Calculated properties

| Compound | Symmetry | Method | Result | lab value |
|---|---|---|---|---|
| B20 RuGe | P213 | RPBE | cell length a 4.921 Å | a = 4.85 Å (cubic) |
| fluorite ThO2 | - | BEEF-vdW | cell length a 5.640 Å | a = 5.595 Å (fcc) |
| stannite-type Cu2CoSnS4 | - | r2SCAN | cell length a 5.376 Å; lattice parameter c 10.718 Å | a = 5.402, c = 10.805 Å (stannite, 300 K) |
| CeCu2Si2 | I4/mmm, No. 139 | optB86b-vdW | cell length a 4.073 Å; lattice parameter c 9.772 Å | a = 4.094, c = 9.93 Å (ThCr2Si2 type, 298 K) |
| Be | P63/mmc | r2SCAN | cell length a 2.265 Å; lattice parameter c 3.565 Å | a = 2.286, c = 3.583 Å (hcp, 291 K) |
| Fe3Al2Si4 | Cmcm, No. 63 | revPBE | cell length a 3.671 Å; unit cell dimension b 12.273 Å; lattice parameter c 10.122 Å | a = 3.669, b = 12.385, c = 10.147 Å (293 K, diffraction, on the paper's own axes) |
| DyFeO3 | Pnma | r2SCAN+rVV10 | cell length a 5.588 Å; unit cell dimension b 7.559 Å; lattice parameter c 5.238 Å | a = 5.596, b = 7.629, c = 5.301 Å (293 K, diffraction, on the paper's own axes) |
| gahnite (ZnAl2O4) | - | vdW-DF3-opt2 | cell length a 8.121 Å | a = 8.1 Å (H1_1 (spinel type), diffraction) |
| LaCu2 | P6/mmm, No. 191 | PBE | cell length a 4.343 Å; lattice parameter c 3.855 Å | a = 4.345, c = 3.819 Å (diffraction) |
| ErFeO3 orthoferrite | - | RPBE | cell length a 5.662 Å; unit cell dimension b 7.728 Å; lattice parameter c 5.294 Å | a = 5.252, b = 5.576, c = 7.579 Å (orthorhombic distorted perovskite, Pbnm setting, diffraction, on the paper's own axes) |
| otavite (CdCO3) | R-3c, No. 167 | HSEsol | cell length a 4.901 Å; lattice parameter c 16.173 Å | a = 4.92, c = 16.298 Å (calcite type (otavite), 299 K, X-ray diffraction) |
| Pb2MnO4 | P-421c, No. 114 | LDA | cell length a 12.561 Å; lattice parameter c 5.061 Å | a = 12.773, c = 5.142 Å (diffraction) |
| Cs3Nb2AsSe11 | Cc | AM05 | cell length a 15.271 Å; unit cell dimension b 14.321 Å; lattice parameter c 10.293 Å; lattice angle β 95.60 ° | - |
| Ag2GeS3 | Cmc21 | B3LYP | cell length a 12.222 Å; unit cell dimension b 7.192 Å; lattice parameter c 6.578 Å | a = 11.791, b = 7.079, c = 6.344 Å (diffraction, on the paper's own axes) |
| antifluorite Rb2S | Fm-3m | revTPSS | cell length a 7.811 Å | a = 7.65 Å |
| A15 V3Sn | - | optB86b-vdW | cell length a 4.924 Å | a = 4.98 Å (diffraction) |
| AlB2-type VB2 | P6/mmm | BLYP | cell length a 3.007 Å; lattice parameter c 3.098 Å | a = 2.997, c = 3.056 Å (powder, 300 K, X-ray diffraction) |
| LiGaO2 | Pna21, No. 33 | r2SCAN | cell length a 5.399 Å; lattice parameter c 5.013 Å | a = 5.406, c = 5.013 Å (on the paper's own axes) |
| BaHo2ZnO5 | Pnma, No. 62 | PBE0 | cell length a 12.265 Å; unit cell dimension b 5.676 Å; lattice parameter c 7.041 Å | a = 12.342, b = 5.712, c = 7.071 Å (diffraction, on the paper's own axes) |
| BaMn2As2 | I4/mmm | r2SCAN | cell length a 4.176 Å; lattice parameter c 13.508 Å | a = 4.154, c = 13.415 Å (tetragonal ThCr2Si2-type, 10 K, neutron powder diffraction) |
| TiBr4 | Pa-3 | PBEsol | cell length a 11.401 Å | a = 11.25 Å (cubic, SnI4 type) |
| tetragonal KN3 | - | BLYP | cell length a 6.278 Å; lattice parameter c 7.363 Å | a = 6.09, c = 7.056 Å (tetragonal, 298 K) |
| α-As2Te3 | C2/m | optB86b-vdW | cell length a 14.340 Å; unit cell dimension b 4.064 Å; lattice parameter c 9.868 Å; lattice angle β 96.09 ° | a = 14.4 Å (300 K, on the paper's own axes) |
| CaBi2 | Cmcm, No. 63 | r2SCAN | cell length a 4.761 Å; unit cell dimension b 17.327 Å; lattice parameter c 4.536 Å | a = 4.697, b = 17.069, c = 4.613 Å (diffraction, on the paper's own axes) |